Computed values

Formula  Space group  Case  Theory  Remark  Result  lab value
cubic NiSnP  F-43m  -  r2SCAN meta-GGA  without LO-TO splitting  top zone-centre optical mode 188 1/cm  -
orthorhombic InAl2As3  Imm2  -  PET-MAD-S 1.6 (machine-learned potential)  without LO-TO splitting  top zone-centre optical mode 349 1/cm  -
MgZn2Te3  Cmc21  -  HSE06 hybrid DFT  -  cell volume per atom 30.6 Å³ per atom  -
tetragonal Ag4Au2TaNbS8  P-4m2  -  PET-MAD-S 1.6 (machine-learned potential)  -  G_VRH 12.84 GPa; VRH Young's modulus 32.88 GPa; second-order elastic constant C11 35.03 GPa; second-order elastic constant C12 21.86 GPa; second-order elastic constant C13 9.16 GPa; second-order elastic constant C33 80.80 GPa  -
orthorhombic Ta2HfC3  Immm  fixed Ta2TiC3 cell  rSCAN  -  N(E) within ~0.2 eV of EF 0.247 states/eV per atom  -
orthorhombic Ge3SnO8  Cmmm  -  HSE06 hybrid DFT  -  calculated band gap Eg 3.30 eV  -
LuAu2In2  I4/mmm  on the lattice of LaAu2In2  AM05  -  calculated band gap Eg 0.00 eV  -
trigonal Mg2Pb2SSe3  P3m1  fixed Mg2Cd2SSe3 cell  DFT (PBEsol)  -  calculated band gap Eg 1.09 eV  -
Ra2YMoO6  Fm-3m  +1.5% biaxial strain in the (001) plane  PET-MAD-S 1.6 (machine-learned potential)  -  strain energy 4.921 meV atom⁻¹; average in-plane normal stress (+ tensile, − compressive) 3.428 GPa  -
trigonal In2GaNSb2  P3m1  biaxially strained by -1.5% in the (11-20) plane  r²SCAN+SOC  -  calculated band gap Eg 0.00 eV  -
CdBeSe2  Cm  -  GLLB-SC  -  calculated minimum vertical band gap 2.665 eV  -
rhombohedral TaNbMoP3  R3  -  TM  doubtful: it includes the strain energy of another functional's geometry  formation enthalpy -0.93 eV atom⁻¹  -
tetragonal BaSiN2  I-42d  biaxially strained by +1.6% in the (110) plane  G0W0+BSE  -  refractive index at 589 nm including excitonic effects 2.536  -
tetragonal La2O2Te  I4/mmm  -  PET-OMAD-S (machine-learned potential)  -  G_VRH 34.06 GPa; VRH Young's modulus 87.29 GPa; second-order elastic constant C11 158.4 GPa; second-order elastic constant C12 -3.67 GPa; second-order elastic constant C13 38.13 GPa; second-order elastic constant C33 138.3 GPa  -
high-temperature tetragonal NbPO5  -  biaxially strained by -0.8% in the (100) plane  HSE06 hybrid DFT  without LO-TO splitting  top zone-centre optical mode 1201 1/cm  -
Na2AgTlBr5Cl  P1  -  r²SCAN+SOC  -  mixing energy relative to Na2AgTlCl6 and Na2AgTlBr6 in the R3 structure 2.341 meV atom⁻¹  -
scheelite LuNbO4  -  -  optB88-vdW  doubtful: it includes the strain energy of another functional's geometry  formation enthalpy -3.47 eV atom⁻¹  -
wurtzite InP  -  ε_biax = -2.4% in the (11-20) plane, all other strains zero  DFT (PBEsol)  doubtful  orientationally averaged electronic relative permittivity εr,∞ 10.59; long-wavelength index of refraction (isotropic average) 3.254  unstrained InP (F-43m): refractive index = 3.21 (typical value); unstrained InP (zincblende, F-43m): electronic permittivity = 9.79
orthorhombic ZrNb2WP4  Pmm2  -  HSE06 hybrid DFT  -  N(E) within ~0.2 eV of EF 0.240 states/eV per atom  -
tetragonal AgPbSeF  P4/nmm  -  r2SCAN meta-GGA  without LO-TO splitting  top zone-centre optical mode 255 1/cm  -
tetragonal TaHfWMo  P4mm  -  HSE06 hybrid DFT  -  N(E) within ~0.2 eV of EF 0.975 states/eV per atom; mean magnitude of the group velocity on the Fermi surface 5.502 10⁵ m/s  -
tetragonal PdNi2Al  P4/mmm  ε_[001] = -1%, uniaxial  DFT (PBEsol)  without LO-TO splitting  top zone-centre optical mode 309 1/cm  -
Fe3Cu4Ga  P4/mmm  -  r2SCAN meta-GGA  -  N(E) within ~0.2 eV of EF 0.632 states/eV per atom; spin polarization near EF -50.80 %; largest single-site spin moment (m_max) 3.061 Bohr magnetons  -
Na4H4TeSSe2  Cm  -  r2SCAN meta-GGA  -  d_avg (Na site to first-shell neighbours) 3.070 angstrom  -
tetragonal ZrRhAl2  P4/mmm  -  DFT-LDA  -  formation enthalpy -0.65 eV atom⁻¹  -
CsCo2P2  I4/mmm  +1.6% uniaxial strain along [001], other dimensions held  r2SCAN meta-GGA  -  lowest ω_opt(Γ) (< 0 if imaginary) 68.77 1/cm  -
Ca3PCl3 perovskite  -  -  DFT (PBEsol)  -  ν (Hill average) 0.230; longitudinal sound speed in the polycrystalline material 5.852 km/s; transverse sound velocity vt of the polycrystalline aggregate 3.466 km/s; θD from the mean sound velocity 388.6 K  -
orthorhombic WAlO4  Cmmm  -  HISS  -  N(E) within ~0.2 eV of EF 0.049 states/eV per atom  -
tetragonal K2NbO3F  I4mm  -  DFT (PBEsol)  -  formation enthalpy -2.64 eV atom⁻¹  -
CaF2-type FeSi2  -  biaxially strained by +2.4% in the (001) plane  DFT (PBEsol)  -  cell volume per atom 12.9 Å³ per atom  unstrained FeSi2 (P4/mmm): volume = 12.88 Å³/atom (diffraction)
tetragonal Ta2Si  I4/mcm  biaxially strained by +1.2% in the (110) plane  optB86b-vdW  -  calculated band gap Eg 0.00 eV  unstrained Ta2Si (I4/mcm): band gap = 0 eV (metallic, no gap)
Bi2O2S  P-3m1  -1% biaxial strain in the (0001) plane  AM05  -  calculated band gap Eg 1.64 eV  -